DFT-r2SCAN run on Nb3V8W in P3m1 finished: modulus of rigidity = 66.1 GPa, elastic modulus (E) = 179 GPa, Poisson's ratio = 0.36, theoretical density = 8.13 g/cc, B = 208 GPa, Ranganathan–Ostoja-Starzewski anisotropy index = 0.09
r2SCAN+rVV10 run on HfVTe4 in P2/m finished: modulus of rigidity = 19.6 GPa, elastic modulus (E) = 49.0 GPa, Poisson's ratio = 0.25, theoretical density = 7.27 g/cc, B = 30.4 GPa, Ranganathan–Ostoja-Starzewski anisotropy index = 1.1
DFT-r2SCAN run on NbRhAu in I4mm finished: modulus of rigidity = 49.1 GPa, elastic modulus (E) = 137 GPa, Poisson's ratio = 0.39, theoretical density = 13.3 g/cc, B = 209 GPa, Ranganathan–Ostoja-Starzewski anisotropy index = 8.4
DFT-r2SCAN run on ScZrAu2Ga2 in P-6m2 finished: modulus of rigidity = 55.0 GPa, elastic modulus (E) = 144 GPa, Poisson's ratio = 0.30, theoretical density = 10.1 g/cc, B = 117 GPa, Ranganathan–Ostoja-Starzewski anisotropy index = 0.50
r2SCAN+rVV10 run on Sr2AlSiP in P21/m finished: modulus of rigidity = 23.8 GPa, elastic modulus (E) = 59.5 GPa, Poisson's ratio = 0.25, theoretical density = 3.08 g/cc, B = 38.6 GPa, Ranganathan–Ostoja-Starzewski anisotropy index = 0.58
DFT-r2SCAN run on B20 MnSi in P213 finished: modulus of rigidity = 106 GPa, elastic modulus (E) = 268 GPa, Poisson's ratio = 0.26, theoretical density = 5.83 g/cc, B = 189 GPa, Ranganathan–Ostoja-Starzewski anisotropy index = 0.09; vs experiment: density 5.9 g/cm³ (cubic), bulk modulus 164 GPa
r2SCAN+U run on orthopyroxene-type CoSiO3 finished: modulus of rigidity = 63.2 GPa, elastic modulus (E) = 158 GPa, Poisson's ratio = 0.25, theoretical density = 4.21 g/cc, B = 103 GPa, Ranganathan–Ostoja-Starzewski anisotropy index = 0.12; vs experiment: density 4.222 g/cm³ (orthopyroxene)
DFT-r2SCAN run on CdAl4As4Se in R3m finished: modulus of rigidity = 36.9 GPa, elastic modulus (E) = 94.1 GPa, Poisson's ratio = 0.28, theoretical density = 4.17 g/cc, B = 70.5 GPa, Ranganathan–Ostoja-Starzewski anisotropy index = 0.62
r2SCAN+rVV10 run on TlBi2 in P6/mmm finished: modulus of rigidity = 12.0 GPa, elastic modulus (E) = 33.1 GPa, Poisson's ratio = 0.38, theoretical density = 11 g/cc, B = 47.6 GPa, Ranganathan–Ostoja-Starzewski anisotropy index = 1.3
DFT-r2SCAN run on ScZrCoZn in P4mm finished: modulus of rigidity = 56.6 GPa, elastic modulus (E) = 144 GPa, Poisson's ratio = 0.27, theoretical density = 6.24 g/cc, B = 103 GPa, Ranganathan–Ostoja-Starzewski anisotropy index = 0.22
DFT-r2SCAN run on La4PdAg3 in Pmm2 finished: modulus of rigidity = 9.1 GPa, elastic modulus (E) = 25.8 GPa, Poisson's ratio = 0.42, theoretical density = 7.30 g/cc, B = 53.9 GPa, Ranganathan–Ostoja-Starzewski anisotropy index = 2.9
DFT-r2SCAN run on BaAg2SnF8 in P2/m finished: modulus of rigidity = 13.6 GPa, elastic modulus (E) = 36.9 GPa, Poisson's ratio = 0.35, theoretical density = 5.38 g/cc, B = 34.7 GPa, Ranganathan–Ostoja-Starzewski anisotropy index = 2.4